DFT results

CdTeMoO6 [#113] (-1.2% biaxial strain in the (001) plane) was studied in PET-OMat-S+D3(BJ) (machine-learned potential), where its volume equals 14.0 Å^3/atom. Measurements on unstrained CdTeMoO6 (P-421m) find a volume of 14.05 Å³/atom (diffraction). CuNi [#221] was studied in rSCAN (remark: doubtful: it includes the strain energy of another functional's geometry), where its E − E(P-6m2) equals 65.97 meV per atom. Within rev-vdW-DF2, MnBN2 [#187] is found to have a volume of 12.4 Å^3/atom. Pd2PSb2Br [P21] was studied in DFT-r2SCAN, where its volume equals 21.4 Å^3/atom. Na2Ba2CS [#187] was studied in DFT-r2SCAN (remark: doubtful), where its orientationally averaged effective hole mass (harmonic average) equals 1.508 m₀. Au4C3 [#166] was studied in DFT (LDA) (remark: doubtful: it includes the strain energy of another functional's geometry), where its E_f equals 1.68 eV/atom. Within DFT (LDA), WMo3S8 [P-6m2] (+1.5% uniaxial strain along [11-20], other dimensions held) is found to have an orientationally averaged effective hole mass (harmonic average) of 0.700 m₀. Within PET-OMat-S (machine-learned potential), V2Nb3N5 [#166] is found to have a lowest ω_opt(Γ) (< 0 if imaginary) of 35.60 cm-1. Within GW (G0W0 from LDA), ordered MoS1.5Se0.5 [#156] (+3% biaxial strain in the (0001) plane, other dimensions held) (remark: doubtful) is found to have a theoretical band gap of 0.88 eV. In the lab, MoS1.5Se0.5 (alloy, P63/mmc) shows an optical gap of 1.79 eV (1 layer, photoluminescence). Within DFT-PBEsol, Ni3PtSi4 [#123] (on the lattice of PtNi3Ge4) is found to have a density of electronic states g(E) within roughly 0.2 eV on either side of the Fermi level of 0.471 states/eV per atom. T′-Ni3La4O8 (+2% biaxial strain in the (100) plane) was studied in DFT-PBE (remark: doubtful), where its net spin moment equals 0.13 Bohr magnetons per atom. Within optB88-vdW, ScGa2BN4 [#156] (on the lattice of Ga2AlBN4) (remark: doubtful) is found to have an orientationally averaged effective hole mass (harmonic average) of 0.638 m₀. Within DFT-PBEsol, B20 MnSi [P213] (-1.5% biaxial strain in the (001) plane) is found to have a volumetric mass density of 6.306 g/cm3, a nearest-neighbor distance averaged over all atoms of 2.245 Å, a shortest center-to-vertex distance in the Mn coordination polyhedron of 2.245 Å, a longest center-to-vertex distance in the Mn coordination polyhedron of 2.753 Å and an εzz (z normal to the (001) plane) of 0.911 %. In experiments on unstrained MnSi (cubic, P213), the density is 5.85 g/cm³ (theoretical density). Within DFT-PBEsol, RuAl [#221] (on the lattice of AlNi) (remark: without LO-TO splitting) is found to have a highest Γ-point phonon frequency of 398 cm-1. Within DFT (LDA), B2 CoFe [Pm-3m] is found to have a c44 of 155.7 GPa and a maximum local spin moment of 2.648 Bohr magnetons. Experimentally, it has an ordered moment of 3 μB (B2, for Fe, ordered alloy, approximate value, polarised neutron diffraction). SnCo7O12 [#148] was studied in DFT-r2SCAN, where its maximum local spin moment equals 1.730 Bohr magnetons.